* TiS3 [P21/m, #11]: GFN1-xTB (tight binding) (remark: doubtful) V/N 16 Å3/atom [experiment: volume = 18.12 Å³/atom (293 K, diffraction)]
* Ba4F4I3Cl [I4mm, #107]: PBE V/N 28 Å3/atom
* Ga2AlAsSb2 [F222, #22]: MACE-MPA-0 (machine-learned potential) V/N 22 Å3/atom
* K2ReI3Cl3 [Fmm2, #42]: SevenNet-0 (machine-learned potential) V/N 36 Å3/atom
* WMoGeSi3 [Amm2, #38]: r2SCAN V/N 14 Å3/atom
* GaAl5SbAs5 [Pm, #6]: PBEsol V/N 24 Å3/atom
* ordered Ge0.375Sn0.5Si0.125 [Cm, #8]: PBE V/N 30 Å3/atom
* ordered Sr0.2Ca0.8 [I4/m, #87]: PET-OMat-S (machine-learned potential) V/N 44 Å3/atom